First-principles data

Compound	Space group	System	Theory	Remark	Result	expt.
SbTaO4	I41/a, No. 88	-	WC	without LO-TO splitting	ω_max(Γ) 776 cm-1	-
Ba2CoSi	R3m, No. 160	-	BEEF-vdW	-	volume 33.8 Å^3/atom	-
Cs2KRbCa4Sb4	I4mm, No. 107	-0.5% uniaxial strain along [100]	DFT-PBEsol	-	εs 12.2	-
Ta2WIr	Fm-3m, No. 225	-	DFT-PBEsol	doubtful	density of states N(E) averaged over approximately EF ± 0.2 eV 0.677 states/eV per atom; mean magnitude of the group velocity on the Fermi surface 4.418 10⁵ m/s	-
Ga5As4Sb	R3m, No. 160	at 3 GPa	DFT-HSE06	-	calculated minimum direct band gap 0.644 eV	-
CdSnAs2 (cadmium tin arsenide)	P-4m2, No. 115	+2.4% biaxial strain in the (001) plane, other dimensions held	DFT-r2SCAN	-	ΔE vs. the undeformed cell 11.12 meV per atom; average in-plane stress (tensile positive) 2.601 GPa	-
CdZrGeO5	C2/c	-	MACE-MPA-0 (machine-learned potential)	-	volume 14.8 Å^3/atom	-
VCoGe	F-43m	-	DFT-PBEsol	doubtful	εs 43.2	-
NbW2CN2	Cm, No. 8	-	SevenNet-0 (machine-learned potential)	-	shear modulus (VRH average) 119.3 GPa; E_VRH 319.5 GPa; Poisson's ratio (Voigt–Reuss–Hill average) 0.339; polycrystalline longitudinal elastic wave velocity vl 6.152 km/s; S-wave velocity of the polycrystalline material 3.036 km/s; elastic Debye temperature θD 460.4 K	-
Cu3Ge	Pm-3m	-	PBEsol+SOC	-	density of states N(E) averaged over approximately EF ± 0.2 eV 0.323 states/eV per atom; mean magnitude of the group velocity on the Fermi surface 9.628 10⁵ m/s	-
anatase-type tin dioxide	-	-	DFT-r2SCAN	-	mean κ_lat (T = 300 K) 23.93 W/m·K; basal-plane (⊥ c) lattice thermal conductivity at room temperature 26.93 W/m·K	SnO2 (P42/mnm): thermal conductivity 0.29 W/(cm K); SnO2 (rutile, P42/mnm): thermal conductivity 55 W/(m K) (in the basal plane)
La2Y2O4TeSe	Amm2, No. 38	+2% biaxial strain in the (001) plane, other dimensions held	LC-ωPBE	-	calculated minimum direct band gap 7.438 eV	-
La2GaSe	R-3m, No. 166	-	SOGGA	-	volume 28.3 Å^3/atom	-
MgIr2Ga	P4/mmm	-	DFT-r2SCAN	-	elastic stiffness c33 327.5 GPa; elastic stiffness c44 119.4 GPa; Poisson's ratio (Voigt–Reuss–Hill average) 0.278; polycrystalline longitudinal elastic wave velocity vl 4.991 km/s; S-wave velocity of the polycrystalline material 2.767 km/s; elastic Debye temperature θD 380.3 K	-
SnPt2S2Se4	C2/m, No. 12	-	HSE06+D3(BJ)	-	softest optical mode frequency at q = 0 (negative if unstable) 78.58 cm-1	-
CdI2-type titanium ditelluride	-	+1.5% shear strain between [1-100] and [11-20]	DFT (LDA)	-	density of states N(E) averaged over approximately EF ± 0.2 eV 0.469 states/eV per atom; mean magnitude of the group velocity on the Fermi surface 4.445 10⁵ m/s; ΔE vs. the undeformed cell 0.600 meV per atom; tangential stress 0.525 GPa	-
ω-Zr	P6/mmm	-	DFT-r2SCAN	-	softest optical mode frequency at q = 0 (negative if unstable) 89.39 cm-1	-
Pb2Se3S	Pm, No. 6	-	SG4	-	enthalpy of formation -0.22 eV atom⁻¹	-
V4C3O	Cmmm, No. 65	-	DFT-PBEsol	-	elastic Debye temperature θD 891.6 K	-
Al5N3O3	Pmm2	-	SOGGA	-	electron band mass 0.52 m₀	-
Al2Se2Te	I41md	-4.5% uniaxial strain along [100]	DFT-HSE06	-	calculated minimum direct band gap 3.167 eV	-
alpha-tantalum hemicarbide	-	+1.6% biaxial strain in the (11-20) plane	DFT-r2SCAN	-	density of states N(E) averaged over approximately EF ± 0.2 eV 0.232 states/eV per atom; ΔE vs. the undeformed cell 11.91 meV per atom; average in-plane stress (tensile positive) 8.367 GPa	-
GeSi7	P3m1	-1.5% biaxial strain in the (10-10) plane	DFT-HSE06	-	calculated minimum direct band gap 1.398 eV	-
CaGaPO	P3m1, No. 156	-	DFT-r2SCAN	-	crystallographic density Dx 3.644 g cm⁻³; mean distance to the closest neighbouring atom 2.110 angstrom; length of lattice vector a 3.776 angstrom; c-axis length 5.785 angstrom; Ca-site bond length averaged over the 3 nearest neighbours 2.323 angstrom	-
3R-tungsten disulfide	R3m, No. 160	-	r2SCAN+rVV10	-	softest optical mode frequency at q = 0 (negative if unstable) 298.8 cm-1; mean κ_lat (T = 300 K) 132.3 W/m·K; basal-plane (⊥ c) lattice thermal conductivity at room temperature 197.1 W/m·K; average lattice thermal conductivity of the isotopically pure crystal at room temperature 183.1 W/m·K	WS2 (P63/mmc): thermal conductivity 53 W/(m K) (bilayer), thermal conductivity 124 W/(m K) (in the basal plane, 295 K)
V7Cr	P-4m2, No. 115	-	DFT-r2SCAN	-	crystallographic density Dx 6.405 g cm⁻³; mean distance to the closest neighbouring atom 2.420 angstrom; length of lattice vector a 4.750 angstrom; c-axis length 4.695 angstrom; mean interatomic distance between chromium and its 12 nearest neighbouring atoms 2.723 angstrom; mean interatomic distance between vanadium and its 12 nearest neighbouring atoms 2.695 angstrom	-
Sc5Y3N8	R-3m, No. 166	-	DFT-HSE06	-	enthalpy of formation -1.95 eV atom⁻¹	-
AlGa3N2As2	P3m1, No. 156	at 4 GPa	DFT-r2SCAN	-	volume 15.8 Å^3/atom	-
Be2SeTe	I-42d	+2.25% biaxial strain in the (100) plane	DFT-r2SCAN	-	εs 8.2	-
R-niobium pentoxide	C2/m, No. 12	-2% uniaxial strain along [010]	TM	-	ΔE vs. the undeformed cell 3.940 meV per atom; axial stress under uniaxial loading (tensile positive) -4.280 GPa	-
BeZnSi2Sb4	I-4, No. 82	-	DFT-HSE06	-	electron band mass 0.35 m₀	-
BaRu2C2	I4/mmm, No. 139	-	BLYP	-	volume 17.5 Å^3/atom	-